Calculated properties

Ga2O3 in No. 160 was studied in HSE06 hybrid DFT, where its calculated band gap Eg equals 3.7 eV. As measured, Ga2O3 (C2/m) has a band gap of 4.9 eV (direct). Within PBE0@PBE, the (0001) face of CO2 in No. 152 (7.7 Å film) is found to have a calculated band gap Eg of 8.4 eV. Within HSE06@PBE, the (10-10) face of hexagonal CdSe (14.9 Å film) is found to have a calculated band gap Eg of 1.8 eV. In the lab, CdSe (P63mc) shows a band gap of 1.75 eV (n-type). Within DFT-LDA, the (100) surface of α-cristobalite SiO2 in P41212 (5.0 Å film) is found to have a calculated band gap Eg of 5.5 eV. In experiments on bulk SiO2 (hexagonal, P3121), the band gap is 8.9 eV (direct). HfZrCl8 in P2 was studied in PBE+D3(BJ), where its calculated band gap Eg equals 3.6 eV. Within TPSS, KIn2Ga in F-43m is found to have a calculated band gap Eg of 0.0 eV. HfSr2GeO6 in No. 225 was studied in GW (G0W0@PBEsol), where its calculated band gap Eg equals 6.5 eV. The (001) face of rock-salt TaC in No. 225 (8.9 Å film) was studied in DFT-LDA, where its calculated band gap Eg equals 0.0 eV. Within vdW-DF-C09, litharge (PbO) is found to have a calculated band gap Eg of 1.1 eV. When it is measured, the band gap is 1.9 eV (litharge (α, tetragonal)). Within DFT (PBE), Al3AsP2O12 in No. 5 is found to have a calculated band gap Eg of 4.4 eV. An isolated sheet of SnSeTe in No. 156 (1 layer) was studied in DFT-LDA, where its calculated band gap Eg equals 0.0 eV. Within AM05, the (001) face of CrB-type PbBa (7.2 Å film) is found to have a calculated band gap Eg of 0.0 eV. The (11-20) face of O3-ScNaO2 (9.4 Å film) was studied in DFT-LDA, where its calculated band gap Eg equals 3.1 eV. Within DFT-LDA, the (110) face of BiInIr in No. 216 (6.8 Å film) is found to have a calculated band gap Eg of 0.0 eV. Within RPBE, ordered Ge0.25Si0.75 in No. 148 is found to have a calculated band gap Eg of 0.0 eV. Within TPSS, KNaGeAs2 in C2 is found to have a calculated band gap Eg of 0.8 eV. GaIn2As3 in No. 8 was studied in DFT-LDA, where its calculated band gap Eg equals 0.0 eV. The (001) face of IrRu2 in No. 12 (18.7 Å film) was studied in vdW-DF-cx, where its calculated band gap Eg equals 0.0 eV. Within HSE06 hybrid DFT, an isolated sheet of GeSSe in No. 156 (3 layers) (remark: doubtful: the step to a band edge, which was taken from another method's bands, may not hold here) is found to have a calculated band gap Eg of 0.4 eV. Within HSE06@PBE, the (11-20) face of ZnSiN2 in No. 160 (7.6 Å film) is found to have a calculated band gap Eg of 2.5 eV. Si5C3Ge2 in No. 8 was studied in AM05, where its calculated band gap Eg equals 0.0 eV. Within DFT (PBE), the (10-10) face of LiMgP in No. 189 (22.7 Å film) is found to have a calculated band gap Eg of 0.4 eV. When bulk LiMgP (F-43m) is measured, the optical gap is 2.43 eV (taken as a direct gap, at an unstated temperature). Within HSE06@PBE, ordered Cs0.5Rb0.5F in No. 166 is found to have a calculated band gap Eg of 7.4 eV. Within PBEsol+D3, AlSb is found to have a calculated band gap Eg of 1.1 eV. In experiments on it, the band gap is 1.62 eV (zincblende). Sn2ScKO6 in No. 25 was studied in DFT (PBE), where its calculated band gap Eg equals 1.4 eV. Within HSE06@PBE, HgTe in P3221 is found to have a calculated band gap Eg of 0.8 eV. When HgTe (F-43m) is measured, the band gap is 0.0 eV (300 K). ordered Hf0.5Zr0.5O2 in No. 50 was studied in vdW-DF-cx, where its calculated band gap Eg equals 4.3 eV. Within DFT (PBE), the (110) face of fluorite-type SrCl2 in No. 225 (22.0 Å film) is found to have a calculated band gap Eg of 4.7 eV. Measurements on bulk SrCl2 (Fm-3m) find a band gap of 7.5 eV (Cl K and L2). Within r2SCAN meta-GGA, RuZrBa2O6 in No. 12 is found to have a calculated band gap Eg of 0.3 eV. Bi2MnTe4 in No. 166 was studied in optB88-vdW, where its calculated band gap Eg equals 0.7 eV. Measurements on Bi2MnTe4 (R-3m) find a band gap of 0.17 eV (single crystal, 30 K, infrared interband onset). Within GW (G0W0@PBE), zinc-blende GaP in F-43m is found to have a calculated band gap Eg of 2.0 eV. In experiments on GaP (F-43m), the band gap is 2.26 eV (300 K). The (110) face of zinc-blende BP (11.3 Å film) was studied in HSE06 hybrid DFT, where its calculated band gap Eg equals 1.1 eV. In experiments on bulk BP (F-43m), the band gap is 2.0 eV (300 K).